Calculated properties

At the PBEsol level, Hf4Ti2SiGe3 (Amm2) shows a volume of 17.3 Å³/atom.

According to Stillinger-Weber (force field), trigonal Cd₂Zn₄S₅Te (No. 143) (biaxial ε_∥ = -3%, (0001) plane) has a volume of 22.0 Å³/atom.

According to HSEsol, Zr3AlN (Cmcm) (+3% uniaxial strain along [001]) has a volume of 17.3 Å³/atom.

At the r²SCAN level, tetragonal YbNi₂As₂ (No. 139) (biaxial ε_∥ = +1%, (100) plane) shows a volume of 16.1 Å³/atom.

At the LDA level, tetragonal Fe₅CoRh₂ (No. 139) shows a volume of 11.7 Å³/atom.

At the PET-OMat-S (machine-learned potential) level, tetragonal manganese monosulfide (No. 119) (remark: doubtful) shows a volume of 22.6 Å³/atom. Experiment gives MnS (F-43m) a volume of 21.95 Å³/atom (diffraction).

According to HISS, orthorhombic CoIn₂ (No. 70) (under uniaxial strain of +1.5% in the [001] direction) has a volume of 17.7 Å³/atom. Measurements on unstrained CoIn2 (Fddd) find a volume of 18.46 Å³/atom (diffraction).

At the LDA level, tetragonal SnGe₂SiTe₈ (No. 81) shows a volume of 32.0 Å³/atom.

At the r²SCAN level, cubic IrMgIn₃ (No. 221) shows a volume of 27.6 Å³/atom.

According to optPBE-vdW, hexagonal ScV₂ (No. 191) (biaxial ε_∥ = +1%, (0001) plane) has a volume of 16.7 Å³/atom.

At the SG4 level, tetragonal Al₂Cu (No. 141) shows a volume of 14.8 Å³/atom. In the lab, Al2Cu (I4/mcm) shows a volume of 14.96 Å³/atom (diffraction).

At the r²SCAN level, hexagonal Ba₃Ta₂O₃S₄ (No. 173) shows a volume of 23.3 Å³/atom.

At the MACE-MPA-0 (machine-learned potential) level, orthorhombic Ta₄Au (No. 69) shows a volume of 18.2 Å³/atom.

At the r²SCAN level, tetragonal Fe₂Ru₉Cu (No. 123) (remark: doubtful) shows a volume of 13.3 Å³/atom.

According to HSE06, orthorhombic In₃BP₂As₂ (No. 35) has a volume of 22.6 Å³/atom.

At the PBEsol level, orthorhombic Ti₂W₂CoAl₇ (No. 44) shows a volume of 14.6 Å³/atom.

At the r²SCAN level, cubic Pt₃Cd₇ (No. 229) shows a volume of 21.3 Å³/atom.

According to PBEsol, monoclinic monostrontium ruthenate (No. 11) has a volume of 12.3 Å³/atom. Measurements on SrRuO3 (Pnma) find a volume of 12.08 Å³/atom (diffraction).

At the MACE-MPA-0 (machine-learned potential) level, cubic BaCrF₆ (No. 225) shows a volume of 23.2 Å³/atom. As measured, BaCrF6 (R-3m) has a volume of 13.83 Å³/atom (diffraction).

According to MACE-MPA-0 (machine-learned potential), orthorhombic Mg₂Pb₃Se₄Te (No. 44) has a volume of 36.2 Å³/atom.

According to r²SCAN, Ga3AlN2As2 (Pm) (+2% biaxial strain in the (001) plane) has a volume of 16.7 Å³/atom.

At the r2SCAN+D3(BJ) level, triclinic TaMo₄Se₁₀ (No. 1) (under an applied pressure of 1.5 GPa) shows a volume of 19.9 Å³/atom.

According to HSE06, Mg2Zn3S5 (Imm2) (-1% uniaxial strain along [010]) has a volume of 20.9 Å³/atom.

According to LDA, Fe2Mn (P-3m1) has a volume of 10.3 Å³/atom.